Simulation summary

[DFT (PBEsol)] iron digermanide (space group Fmmm), +1% biaxial strain in the (001) plane: cell length a = 4.860 Å, b = 8.315 Å, c = 8.330 Å, volumetric mass density = 7.938 g/cm³, average nearest-neighbor distance = 2.498 Å, distance from germanium to the closest atom in its first coordination shell = 2.531 Å; vs experiment: unstrained FeGe2 (tetragonal, I4/mcm): density 7.7 g/cm³
[DFT (PBEsol)] Sr2ZrPbS6 (space group P-3m1), at 4.5 GPa: cell length a = 6.557 Å, c = 5.906 Å, volumetric mass density = 5.029 g/cm³, average nearest-neighbor distance = 2.698 Å, average distance from the Pb site to its 6 nearest neighbors = 2.591 Å
[DFT (PBEsol)] CuGaSe2 (space group P63/mmc), +3% biaxial strain in the (0001) plane: cell length a = 3.903 Å, c = 14.33 Å, volumetric mass density = 5.118 g/cm³, average nearest-neighbor distance = 2.338 Å, distance from gallium to the closest atom in its first coordination shell = 2.621 Å, distance from Ga to its farthest first-shell neighbor = 2.621 Å; vs experiment: unstrained CuGaSe2 (chalcopyrite, I-42d): density 5.56 g/cm³
[DFT (PBE)] InAlSe3 (space group P63/mmc), at 6 GPa: cell length a = 4.097 Å, c = 15.85 Å, volumetric mass density = 5.459 g/cm³, average nearest-neighbor distance = 2.513 Å, average distance from the Se site to its first coordination shell = 2.434 Å
[DFT (PBE)] Sc2BiAlO6 (space group R3): cell length a = 5.394 Å, c = 14.57 Å, volumetric mass density = 5.724 g/cm³, average nearest-neighbor distance = 2.021 Å
[DFT (PBE)] YSc2GaN4 (space group R3m), R3m order with 20% unlike pairs: cell length a = 3.248 Å, c = 31.18 Å, volumetric mass density = 5.325 g/cm³, average nearest-neighbor distance = 2.259 Å
[DFT (PBEsol)] beta-MoSi2 (space group P6222): cell length a = 4.575 Å, c = 6.566 Å, volumetric mass density = 6.368 g/cm³, average nearest-neighbor distance = 2.551 Å; vs experiment: a = 4.602, c = 6.57 Å (powder XRD), density 6.29 g/cm³ (C40, hexagonal, X-ray)
[DFT (PBEsol)] sarcopside-type Ni3P2O8 (space group P21/c), at 9 GPa: cell length a = 5.615 Å, b = 4.580 Å, c = 9.825 Å, volumetric mass density = 4.816 g/cm³, average nearest-neighbor distance = 1.644 Å, distance from phosphorus to the closest atom in its first coordination shell = 1.525 Å; vs experiment: Ni3P2O8 (P21/c): a = 5.831, b = 4.698, c = 10.11 Å (powder X-ray Rietveld refinement, on the paper's own axes)
[DFT (PBE)] Ruddlesden-Popper barium orthoplumbate (space group I4/mmm), at 15 GPa: cell length a = 4.181 Å, c = 13.01 Å, volumetric mass density = 7.970 g/cm³, average nearest-neighbor distance = 2.213 Å, distance from oxygen to the closest atom in its first coordination shell = 2.091 Å, distance from O to its farthest first-shell neighbor = 2.147 Å; vs experiment: Ba2PbO4 (K2MgF4 type, I4/mmm) at ambient pressure: a = 4.305, c = 13.273 Å; Ba2PbO4 (tetragonal, I4/mmm) at ambient pressure: density 7.34 g/cm³
[r2SCAN meta-GGA] La-123 (space group Pmmm), +1.5% biaxial strain in the (001) plane: cell length a = 3.939 Å, b = 3.985 Å, c = 11.62 Å, volumetric mass density = 6.521 g/cm³, average nearest-neighbor distance = 2.126 Å, distance from barium to the closest atom in its first coordination shell = 2.811 Å; vs experiment: Ba2LaCu3O7 (Pmmm): a = 3.897, b = 3.934, c = 11.791 Å (X-ray powder diffraction, on the paper's own axes)
[DFT (PBE)] HfZr2N3 (space group P2/m), +0.75% biaxial strain in the (001) plane: cell length a = 5.656 Å, b = 3.257 Å, c = 7.890 Å, volumetric mass density = 9.207 g/cm³, average nearest-neighbor distance = 2.280 Å, distance from nitrogen to the closest atom in its first coordination shell = 2.261 Å
[DFT (PBEsol)] quadruple perovskite calcium copper titanate: cell length a = 7.371 Å, volumetric mass density = 5.094 g/cm³, average nearest-neighbor distance = 1.983 Å, distance from calcium to the closest atom in its first coordination shell = 2.585 Å, distance from Ca to its farthest first-shell neighbor = 2.585 Å; vs experiment: a = 7.37 Å (calculated from (220) peak only, X-ray powder diffraction)